Calculated properties

Compound	Space group	System	Method	Remark	Highest optical phonon frequency at Γ [1/cm]	experimental value
Ti-Ta-Nb-Ru compound TiTaNb$_{2}$Ru$_{8}$	R3m	-	PET-OMat-S (machine-learned potential)	without LO-TO splitting	298	-
NaLiSiH6	F-43m	-0.5% uniaxial strain along [111]	DFT (PBE)	without LO-TO splitting	1901	-
Pb3Si	R3m	-	DFT (LDA)	without LO-TO splitting	284	-
magnesium sulfide (MgS)	P6$_{3}$mc	under biaxial strain of +2% in the (0001) plane	DFT (PBEsol)	without LO-TO splitting	403	unstrained MgS (Fm-3m): highest zone-centre phonon 240 cm⁻¹ (infrared spectroscopy)